Calculated properties

Task: estimate the r²SCAN shifted to the HSE06 gap result for Rb<sub>2</sub>BaCr<sub>2</sub>O<sub>8</sub> (R-3m, no. 166).
Answer: refractive index at long wavelengths 1.92, electronic permittivity 3.69, refractive index at 589 nm 1.98, birefringence at long wavelengths 0.010, birefringence at 589 nm 0.013 and Abbe number 22

Q: What does r²SCAN shifted to the HSE06 gap give for HfZr<sub>2</sub>Ni<sub>4</sub>Sb<sub>4</sub> (I-42m, no. 121)?
A: The refractive index at long wavelengths is 4.09, the electronic permittivity is 16.7, the refractive index at 589 nm is 5.32, the birefringence at long wavelengths is 0.018, the birefringence at 589 nm is 0.653 and the onset of direct absorption at 1 per μm is 1.46 eV.

Q: What does r²SCAN shifted to the HSE06 gap give for AuPF<sub>6</sub> (Fm-3m, no. 225)?
A: The refractive index at long wavelengths is 1.39, the electronic permittivity is 1.94, the refractive index at 589 nm is 1.40, the Abbe number is 57, the onset of direct absorption at 1 per μm is 4.14 eV and the calculated onset above band gap is 0.72 eV.

Task: estimate the r²SCAN+U+rVV10 shifted to the HSE06 gap result for NiFe<sub>2</sub>Cl<sub>8</sub> (C2/m, no. 12).
Answer: refractive index at long wavelengths 1.91, electronic permittivity 3.64, refractive index at 589 nm 2.00, birefringence at long wavelengths 0.155, birefringence at 589 nm 0.203 and Abbe number 12

Task: estimate the r²SCAN+rVV10 shifted to the HSE06 gap result for Ba2TeSe5 (Cm).
Answer: refractive index at long wavelengths 3.44, electronic permittivity 11.8, refractive index at 589 nm 2.95, birefringence at long wavelengths 1.740, birefringence at 589 nm 0.968 and onset of direct absorption at 1 per μm 1.07 eV

Task: estimate the r²SCAN+rVV10 shifted to the HSE06 gap result for Li(NH<sub>3</sub>)<sub>2</sub>Br (C2/c, no. 15).
Answer: refractive index at long wavelengths 1.56, electronic permittivity 2.43, refractive index at 589 nm 1.58, birefringence at long wavelengths 0.027, birefringence at 589 nm 0.029 and Abbe number 42

Task: estimate the r²SCAN shifted to the HSE06 gap result for K2PbBe2F8 (R-3m).
Answer: refractive index at long wavelengths 1.53, electronic permittivity 2.33, refractive index at 589 nm 1.54, birefringence at long wavelengths 0.010, birefringence at 589 nm 0.009 and Abbe number 62

Task: estimate the r²SCAN shifted to the HSE06 gap result for SmDyEr2N4 (P2/m).
Answer: refractive index at long wavelengths 3.16, electronic permittivity 9.99, refractive index at 589 nm 2.88, birefringence at long wavelengths 0.014, birefringence at 589 nm 0.011 and onset of direct absorption at 1 per μm 1.09 eV

As measured, NaSi2O4(OH)·H2O (Fdd2) has a refractive index of 1.494 (at 589 nm, least principal value).
Task: estimate the r²SCAN shifted to the HSE06 gap result for NaSi2O4(OH)·H2O (Fdd2).
Answer: refractive index at long wavelengths 1.50, electronic permittivity 2.24, refractive index at 589 nm 1.51, birefringence at long wavelengths 0.023, birefringence at 589 nm 0.023 and Abbe number 82

Task: estimate the r²SCAN shifted to the HSE06 gap result for Ba2WMoO8 (I-4).
Answer: refractive index at long wavelengths 1.91, electronic permittivity 3.64, refractive index at 589 nm 1.94, birefringence at long wavelengths 0.025, birefringence at 589 nm 0.027 and Abbe number 37

Task: estimate the r²SCAN+rVV10 shifted to the HSE06 gap result for C6H5AgN2O2S (P212121).
Answer: refractive index at long wavelengths 1.89, electronic permittivity 3.59, refractive index at 589 nm 1.95, birefringence at long wavelengths 0.082, birefringence at 589 nm 0.107 and Abbe number 19

Q: What does r²SCAN+rVV10 shifted to the HSE06 gap give for Rb<sub>2</sub>PtS<sub>2</sub> (Immm, no. 71)?
A: The refractive index at long wavelengths is 2.25, the electronic permittivity is 5.08, the refractive index at 589 nm is 2.38, the birefringence at long wavelengths is 0.549, the birefringence at 589 nm is 0.689 and the onset of direct absorption at 1 per μm is 3.10 eV.